With r2SCAN, we obtain for monoclinic CrVO$_{5}$P in C2/c a net moment of 0.00 μB per atom. Calculations on rhombohedral Mn$_{5}$SbTe$_{8}$ in R-3m with r2SCAN+rVV10 yield a density of 6.30 g/cm³, an energy above competing phases of 28 meV/atom and a cohesive energy of 3.27 eV/atom. Calculations on cubic BiPd$_{4}$Sb$_{12}$ in Im-3 with r2SCAN yield an energy of formation of -0.17 eV per atom. With r2SCAN, we obtain for orthorhombic RuCsSe$_{2}$ in Fddd a largest atomic moment of 1.17 μB, a magnetisation of 0.00 T and a lead of parallel spins over the best other order of -48 meV per magnetic atom. With HSEsol, we obtain for orthorhombic HfCdCu$_{2}$Te$_{4}$ in Pma2 a volume of 29.2 Å³ per atom. With rev-vdW-DF2, we obtain for rhombohedral antimony selenide iodide in R-3m an energy of formation of -0.30 eV per atom. Experimentally, SbSeI (Pnma) has a formation enthalpy of -77.31 kJ/mol, or -0.2671 eV/atom (powder, 298 K, electromotive force). Calculations on triclinic PtPo$_{2}$I$_{6}$ in P-1 with r2SCAN+rVV10 yield an energy of formation of -0.19 eV per atom. With PBE, we obtain for rhombohedral TaLuCS in R3m a bulk modulus of 166 GPa.